crystal, symmetry, functional, result, lab value
TaFeGe, Pnma, r2SCAN, blueshift of the highest-frequency Raman-active mode under 1% linear compression 15.2 cm⁻¹, -
Zr₅As₂Te₄, C2/m, r2SCAN, calculated density 6.71 g/cm³; ΔE vs. competing phases 1 meV atom⁻¹; E_coh 5.11 eV/atom; DOS at EF 0.57 per eV per atom, -
cubic double perovskite Ba₂YNbO₆, -, r2SCANh, average volume per atom 15 Å³ per atom, volume = 14.99 Å³/atom (diffraction)
corundum-type In₂O₃, R3̄c, r2SCANh, electronic contribution to the dielectric constant 4.18; lowest Γ-point optical vibrational wavenumber 131 cm⁻¹; frequency of the highest optical mode at the Γ point (LO–TO splitting included) 626 cm⁻¹, In2O3 (Ia-3): electronic permittivity = 4.08 (single crystal)